Computed values

With PET-OMat-S (machine-learned potential), we obtain for rhombohedral lanthanum chromium oxide a V/N of 12.2 A^3/atom. Experiment gives it a volume of 11.79 Å³/atom (diffraction).
Calculations on WAl2 (P6222) (on the lattice of WSi2) with SevenNet-0 (machine-learned potential) yield an incompressibility of 222 GPa. In the lab, WAl2 (P6422) shows a bulk modulus of 168 GPa (powder X-ray diffraction in a diamond-anvil cell to 31.5 GPa).
With hybrid DFT (HSE06), we obtain for CsCu2I3 (Cmcm) a computed E_gap of 3.50 eV.
Calculations on Al3As2P (I-4m2, tetragonal) with DFT (PBE) yield a computed E_gap of 1.43 eV.
Calculations on CaO6SrTiZr (P4/n, tetragonal) (uniaxial strain ∥ [110]: +2.4%, transverse dimensions constant) with PET-OMat-S (machine-learned potential) yield a ΔE vs. the undeformed cell of 5.917 meV per atom and an axial stress under uniaxial loading (tensile positive) of 5.979 GPa.
Calculations on Sr4HgCdGe2 (strontium mercury cadmium germanide) (R-3m, rhombohedral) (under 1 GPa pressure) with DFT (PBEsol) yield a V/N of 28.1 A^3/atom.
Calculations on CdZn5Se6 (cadmium zinc selenide) (P3m1, trigonal) with WC yield a computed E_g^dir of 0.812 eV. When CdZn5Se6 (alloy, F-43m) is measured, the band gap is 2.43 eV (295 K, free-exciton photoluminescence).
With DFT (PBEsol), we obtain for Cs2LiLaF6 (Fm-3m) a minimum optical phonon frequency ω_min at the Γ point (imaginary modes negative) of 68.48 cm-1, an average high-frequency dielectric constant of 2.498, a directionally averaged long-wavelength refractive index of 1.581 and a birefringence (n_e − n_o) of 0.000.